Calculated properties

CaCu2SiSe4 (#121) by r2SCAN meta-GGA => volume 23.0 Å³ per atom
ZnSb2O4 (P42/mbc) by HSE06 hybrid DFT => volume 15.8 Å³ per atom [measured: volume = 15.28 Å³/atom (diffraction)]
Mn2CoPb3 (#65) by r2SCAN meta-GGA => volume 22.0 Å³ per atom
NbNi5Cu2 (#139) by r2SCAN meta-GGA => volume 11.6 Å³ per atom
WRh3 (#194) by r2SCAN meta-GGA => volume 14.0 Å³ per atom [measured: volume = 14.00 Å³/atom (diffraction)]
TlCrO3 (#62) by r2SCAN+U => volume 11.1 Å³ per atom
Li6ZnO4 (#137) by r2SCAN meta-GGA => volume 8.8 Å³ per atom
Pd5B (#14) by r2SCAN meta-GGA => volume 13.9 Å³ per atom
Li4NH (I41/a) by HSE06 hybrid DFT => volume 9.5 Å³ per atom [measured: volume = 9.79 Å³/atom (293 K, diffraction)]
AuGaSe2 (#9) by rev-vdW-DF2 => volume 24.2 Å³ per atom
LiHf3H8 (#221) by r2SCAN meta-GGA => volume 8.4 Å³ per atom
BeZnSi2P4 (#82) by r2SCAN meta-GGA => volume 17.8 Å³ per atom
Al5Se8 (#216) by r2SCAN meta-GGA => volume 21.9 Å³ per atom
Y5BeS4 (#87) by r2SCAN meta-GGA => volume 21.5 Å³ per atom
CuMg30AlO32 (#123) by HSE06 hybrid DFT => volume 9.3 Å³ per atom
Sc3Ga5O12 (Ia-3d) by r2SCAN meta-GGA => volume 10.7 Å³ per atom
Dy9Al5S21 (R3) by r2SCAN meta-GGA => volume 20.9 Å³ per atom
Ca2VCl6 (#12) by r2SCAN+U+rVV10 => volume 25.4 Å³ per atom
AgZnInS3 (Cm) by r2SCAN+rVV10 => volume 22.5 Å³ per atom
BaBi3Fe3TiO12 (#146) by r2SCAN+U => volume 12.7 Å³ per atom
orthorhombic holmium nickel oxide by r2SCAN meta-GGA => volume 10.4 Å³ per atom [measured: volume = 10.60 Å³/atom (diffraction)]
CaCu2S2 (#164) by r2SCAN meta-GGA => volume 17.1 Å³ per atom
ScCuIn2 (Cmcm) by DFT (PBEsol) => volume 19.2 Å³ per atom
Ca2Ir2Si2B (#12) by r2SCAN meta-GGA => volume 17.7 Å³ per atom
Ba2Ni3N2 (#41) by r2SCAN meta-GGA => volume 19.3 Å³ per atom
ScFe6Ge4 (#166) by r2SCAN meta-GGA => volume 13.6 Å³ per atom
laitakarite (Bi4Se2S) by r2SCAN+D4 => volume 30.2 Å³ per atom
BaMgBiF (P4/nmm) by r2SCAN+rVV10 => volume 26.4 Å³ per atom
La3Sb2S (P-3m1) by r2SCAN+rVV10 => volume 31.4 Å³ per atom
Cu2ZnGeTe2S2 (#42) by r2SCAN+rVV10 => volume 22.3 Å³ per atom
Na3Cu2FeO6 (#12) by r2SCAN+U => volume 10.5 Å³ per atom
Sr4SnN4 (#2) by r2SCAN+U => volume 19.3 Å³ per atom